Simulation summary

According to DFT-PBE, Mg5S4Se (space group R3m) has a volume of 24 Å³ per atom.

According to DFT-PBE, NiAs-type NiTe (space group P6₃/mmc, #194) ((0001) biaxial strain, ε_∥ = -1.5%, ε_⊥ = 0) has a near-Fermi-level density of states (DOS, window half-width ≈ 0.2 eV) of 0.579 states/eV per atom.

According to PET-OMAD-S (machine-learned potential), hafnon (HfSiO₄) (+4.5% [110]/[001] shear strain) has a ΔE vs. the undeformed cell of 7.297 meV/atom and a shear stress τ of 4.853 GPa.

According to SCAN, the iridium silicide IrSi (space group Pm-3m, #221) (lattice parameters set to CoSi values) has a computed band gap of 0.0 eV.

According to r2SCAN+D3(BJ)-ATM, trigonal Te (space group P3₁21, #152) ((0001) biaxial strain, ε_∥ = +2.4%, ε_⊥ = 0) (remark: without LO-TO splitting) has a highest optical phonon frequency at Γ of 143 cm^-1. When unstrained Te (crystalline tellurium (helical chains), P3121) is measured, the highest zone-centre phonon is 144 cm⁻¹ (Raman spectroscopy).

According to MACE-MPA-0 (machine-learned potential), the zirconium vanadium telluride Zr₆VTe₂ (space group P-62m, #189) has a volume of 21 Å³ per atom.

At the DFT-PBE level, Nb9Fe2Ni2Si (space group I4/mcm) shows a length of lattice vector a of 13.26 Å and a c of 5.021 Å.

At the MACE-MPA-0 (machine-learned potential) level, SrCaTi2O6 (space group P4/mmm) shows a volume of 12 Å³ per atom.

According to EAM (force field), the Ti-Mo-Al compound TiMoAl₆ (space group P4/mmm, #123) (+2% uniaxial deformation along [001]) (remark: doubtful: it relaxed to a cell whose proportions differ from the given one's by over 8%) has a ΔE vs. the undeformed cell of 0.711 meV/atom and an applied uniaxial stress (σ > 0 for tension) of 0.637 GPa.

At the DFT-PBEsol level, the iron selenide FeSe (space group P6₃/mmc, #194) (+1.5% uniaxial deformation along [1-100]) shows a mean lateral strain ε_lat of -0.460 %.

At the DFT-PBE level, Sr2TiBiO6 (space group P4/mmm) (on the lattice of Sr2TiNbO6) shows a computed band gap of 0.0 eV.

At the DFT-PBE level, the cadmium zinc sulfide CdZnS₂ (space group R3m, #160) shows a volume of 23 Å³ per atom.

According to DFT-PBE, the hafnium titanium vanadium nitride Hf₃TiVN₅ (space group Imm2, #44) (+2% [010] uniaxial strain, lateral dimensions fixed) (remark: doubtful) has a computed band gap of 0.0 eV.

At the r2SCAN+SOC level, a freestanding sheet of Bi₃SbTe₆ (remark: doubtful: it includes the strain energy of another functional's geometry) shows a heat of formation of -0.1 eV per atom.

At the rev-vdW-DF2 level, the vanadium tungsten molybdenum telluride V₂WMoTe₈ (space group P3m1, #156) (-0.5% (0001) biaxial strain) shows a near-Fermi-level density of states (DOS, window half-width ≈ 0.4 eV) of 0.366 states/eV per atom, a spin polarisation of the electronic states near the Fermi level of -17.92 %, a maximum spin magnetic moment on a single atom of 0.850 Bohr magnetons, a ΔE vs. the undeformed cell of 0.556 meV/atom and an average of the two in-plane principal stresses (tension taken as positive) of -0.663 GPa.

At the BLYP level, the hafnium zirconium molybdenum nitride HfZrMoN₃ (space group P3m1, #156) shows a near-Fermi-level density of states (DOS, window half-width ≈ 0.4 eV) of 0.515 states/eV per atom.